{"compound": "rhombohedral Lu₂AsBi", "space_group": "R-3m", "method": "PBEsol", "atomic volume [Å³/atom]": 25.2}
{"compound": "MgZn3O4", "space_group": "P-4m2", "method": "PET-OMat-S (machine-learned potential)", "atomic volume [Å³/atom]": 12.4}
{"compound": "A15 Mo₃Ir", "system": "P = 2.5 GPa", "method": "AM05", "atomic volume [Å³/atom]": 14.9}
{"compound": "triclinic WSCl₄", "space_group": "P-1", "system": "P = 2 GPa", "method": "r2SCAN+D3(BJ)", "atomic volume [Å³/atom]": 23.1, "observed": "WSCl4 (P-1) at ambient pressure: volume = 26.27 Å³/atom (diffraction)"}
{"compound": "cubic MoCo₃", "space_group": "Pm-3m", "method": "OFR2", "atomic volume [Å³/atom]": 11.1, "observed": "MoCo3 (P63/mmc): volume = 11.69 Å³/atom (diffraction)"}
{"compound": "monoclinic Zn₂HgO₃", "space_group": "C2/m", "method": "r2SCAN", "atomic volume [Å³/atom]": 12.0}
{"compound": "tetragonal In₃P₂Sb", "space_group": "P-4m2", "method": "r2SCAN+SOC", "atomic volume [Å³/atom]": 28.6}
{"compound": "tetragonal Rb₂MnI₅Br", "space_group": "I4mm", "method": "PET-OMat-S (machine-learned potential)", "atomic volume [Å³/atom]": 40.9}
{"compound": "Ti3C2", "space_group": "P-3m1", "method": "vdW-DF3-opt2", "atomic volume [Å³/atom]": 11.9}
{"compound": "orthorhombic In₂Ga₃P₃Se₃", "space_group": "Pmm2", "method": "r2SCAN", "atomic volume [Å³/atom]": 24.3}
{"compound": "rhombohedral CuGePSe", "space_group": "R3m", "method": "SevenNet-0 (machine-learned potential)", "atomic volume [Å³/atom]": 21.1}
{"compound": "tetragonal Rh₃CuNi₄", "space_group": "P4/mmm", "method": "rev-vdW-DF2", "atomic volume [Å³/atom]": 12.0}